Simulation summary

GGA-PBE predicts that PbTiTe3 in Amm2 has a cell volume per atom of 33.6 A^3/atom.
PBE+D3(BJ) gives Al1 In2 Sb3 in I-4m2, No. 119 an enthalpy of formation of -0.05 eV/atom.
GGA-PBEsol predicts that KCrF3 in I4/mcm has a maximum local spin moment of 3.177 Bohr magnetons. Experimentally, KCrF3 (C2/m) has an ordered moment of 3.34 μB (for Cr, at 10 K, by neutron diffraction, on a polycrystal).
GGA-PBE predicts that TlO4Cl in F-43m (+3% biaxial strain in the (001) plane) has an elastic strain energy of 1.201 meV atom⁻¹ and an average in-plane stress (tensile positive) of 0.419 GPa.